r²SCAN+D3(BJ) run on ordered TaS₀.₅Se₁.₅ (P3m1, #156), Br replacing Se (BrSe) (site 3 of 3), on 1 of 12 sublattice sites finished: lattice constant a = 3.413 Å, lattice constant c = 12.69 Å, mean distance from the doped site to its 3 nearest neighbours = 2.717 Å, change in volume per atom = 0.486 %
LDA run on InGa5P5Sb (P3m1) finished: lattice constant a = 3.931 Å, lattice constant c = 19.50 Å
r²SCAN+D3(BJ) run on 1T-TiS₂ (P3̄m1, #164), Al replacing Ti (AlTi), on 1 of 9 sublattice sites finished: lattice constant a = 3.406 Å, lattice constant c = 5.620 Å, mean distance from the doped site to its 6 nearest neighbours = 2.396 Å, change in volume per atom = -0.969 %
PBEsol run on Cu2GeSe3 (Cc) finished: lattice constant a = 6.759 Å, lattice constant b = 11.77 Å, lattice constant c = 6.804 Å, density = 5.679 g/cm³, mean distance to the nearest neighbour = 2.376 Å, β of the conventional cell = 109.3 °; vs experimental value: a = 6.77, b = 11.862, c = 6.771 Å (single crystal, 293 K, single-crystal X-ray diffraction, on the paper's own axes); Cu2GeSe3 (Imm2): density 5.57 g/cm³
r2SCAN run on Ac₃In (P6₃/mmc, #194) finished: lattice constant a = 7.747 Å, lattice constant c = 5.941 Å
PBE run on NbReSi₄ (P1̄, #2) finished: lattice constant a = 3.229 Å, lattice constant b = 4.574 Å, lattice constant c = 6.495 Å, density = 7.810 g/cm³, mean distance to the nearest neighbour = 2.634 Å, mean distance from Nb to its 10 nearest neighbours = 2.648 Å
r²SCAN+D3(BJ) run on tetragonal SnO, F replacing O (FO), on 1 of 16 sublattice sites finished: lattice constant a = 3.794 Å, lattice constant c = 4.697 Å, mean distance from the doped site to its 4 nearest neighbours = 2.369 Å, change in volume per atom = -1.840 %
r2SCAN run on Ge₃C (C2/m, #12), Sb replacing Ge (SbGe) (4-fold site), doped with 3.33% antimony finished: lattice constant a = 7.445 Å, lattice constant b = 7.359 Å, lattice constant c = 6.157 Å, mean distance from the doped site to its nearest neighbour = 2.212 Å, change in volume per atom = 1.754 %
PBEsol run on ScIn₃Al₂N₆ (Cm, #8) finished: lattice constant a = 12.39 Å, lattice constant b = 3.368 Å, lattice constant c = 8.015 Å, density = 5.404 g/cm³, mean distance to the nearest neighbour = 1.984 Å, β of the conventional cell = 104.3 °
PBE run on RbHg₄As₃ (P4/mmm, #123) finished: lattice constant a = 5.255 Å, lattice constant c = 8.019 Å
PBE run on Co₂SiO₄ (I4₁/amd, #141) finished: lattice constant a = 5.759 Å, lattice constant c = 8.143 Å
PBE run on ordered Ge₀.₂Si₀.₈ (C2/m, #12), Ga replacing Ge (GaGe), on 1 of 6 sublattice sites finished: lattice constant a = 6.782 Å, lattice constant b = 3.918 Å, lattice constant c = 16.09 Å, mean distance from the doped site to its 4 nearest neighbours = 2.419 Å, change in volume per atom = 0.185 %
PBEsol run on ScGaAl₂N₄ (Pm, #6), O replacing N (ON) (next to 3 Al and 1 Sc), +3% in-plane biaxial strain, (010)-oriented (hexagonal parent {11-20}), doping level 1 in 16 finished: lattice constant a = 5.293 Å, lattice constant b = 3.164 Å, lattice constant c = 5.767 Å, mean distance from the doped site to its 4 nearest neighbours = 2.079 Å, change in volume per atom = 0.181 %
PBE run on AuCuCd₂Pb₂ (F222, #22) finished: lattice constant a = 5.367 Å, lattice constant b = 10.12 Å, lattice constant c = 10.22 Å, density = 10.77 g/cm³, mean distance to the nearest neighbour = 2.905 Å, shortest distance between two atoms = 2.683 Å
PBE run on TaRu₂Al (P4/mmm, #123), Nb replacing Ta (NbTa), on 1 of 8 sublattice sites finished: lattice constant a = 3.117 Å, lattice constant c = 6.096 Å, mean distance from the doped site to its 8 nearest neighbours = 2.699 Å, change in volume per atom = -0.001 %
r2SCAN run on Sn5Ge3Si2 (R3m), Al substituting for Sn (next to 3 Ge and 1 Sn), 6.67% Al finished: lattice constant a = 4.254 Å, lattice constant c = 53.07 Å, mean distance from the doped site to its 4 nearest neighbours = 2.532 Å, change in volume per atom = -1.591 %
PBEsol run on Si₃CGe₂ (Imm2, #44), biaxially strained by +1.6% in the ordered crystal's own (001) plane finished: lattice constant a = 3.657 Å, lattice constant b = 11.12 Å, lattice constant c = 5.094 Å
PBE run on Mg3Zn3S5Se (P3m1), P substituting for S (site 4 of 5), 20% P finished: lattice constant a = 3.938 Å, lattice constant c = 19.99 Å, mean distance from the doped site to its 4 nearest neighbours = 2.512 Å, change in volume per atom = 0.915 %
PBE run on Ge₅Si (P3m1, #156) finished: lattice constant a = 4.039 Å, lattice constant c = 9.888 Å, density = 4.650 g/cm³, mean distance to the nearest neighbour = 2.460 Å, shortest distance between two atoms other than H = 2.430 Å
r2SCAN run on InGa₂AlAs₄ (R3m, #160), Zn replacing Ga (ZnGa) (site 1 of 4), on 1 of 12 sublattice sites finished: lattice constant a = 4.080 Å, lattice constant c = 80.37 Å, mean distance from the doped site to its 4 nearest neighbours = 2.469 Å, change in volume per atom = -0.172 %
r2SCAN run on ordered W₀.₈₇₅Mo₀.₁₂₅ (C2/m, #12) finished: lattice constant a = 5.482 Å, lattice constant b = 8.956 Å, lattice constant c = 5.486 Å
PBEsol run on PbGe7 (P3m1), P substituting for Ge (site 1 of 7), 1 in 28 finished: lattice constant a = 4.103 Å, lattice constant c = 13.60 Å, mean distance from the doped site to its 4 nearest neighbours = 2.454 Å, change in volume per atom = -0.249 %
PBEsol run on Si₂CGe (P3m1, #156) finished: lattice constant a = 3.409 Å, lattice constant c = 5.942 Å, density = 3.909 g/cm³, mean distance to the nearest neighbour = 2.031 Å, shortest distance between two atoms = 1.907 Å
PBE run on cubic Laves phase CaPd₂, Ni replacing Pd (NiPd), on 1 of 16 sublattice sites finished: lattice constant a = 7.711 Å, mean distance from the doped site to its 6 nearest neighbours = 2.636 Å, change in volume per atom = -1.176 %